DFT (PBE) gives a (010)-oriented slab of calcium fluoride (around 7 angstroms thick, outermost fluorine swapped out for hydrogen) an E_vac − E_CBM of 0.94 eV.

r2SCAN+rVV10 predicts that a sheet of GeSb2Te4 (space group R3m) (2 layers) (remark: doubtful) has an E_vac − E_CBM of 4.18 eV.

LAK gives the (010) tantala surface (space group Cmmm) (6.5 Å thick) an E_vac − E_CBM of 3.28 eV. When Ta2O5 (phase not stated) is measured, the electron affinity is 3.2 eV.

SCAN gives the (11-20) AlGaMgO4 surface (space group R3m) (7.9 Å thick) an E_vac − E_CBM of 3.25 eV.

r2SCAN+rVV10 gives a nanosheet of beta-indium monoselenide (layer number N = 1) an E_vac − E_CBM of 4.22 eV. When InSe (layered, R3m) is measured, the electron affinity is 4.45 eV (few layers).

DFT (PBEsol) predicts that the (11-20) ordered In0.5Ga0.5P0.5As0.5 surface (space group P3m1) (6.1 Å thick) has an E_vac − E_CBM of 4.43 eV.

MS2 gives the (11-20) GeSi4C surface (space group P3m1) (3.6 Å thick) an E_vac − E_CBM of 4.39 eV.

DFT (PBE) gives the (010) surface of Y2ScInN4 (space group C2/m) (8.4 Å film) an E_vac − E_CBM of 2.67 eV.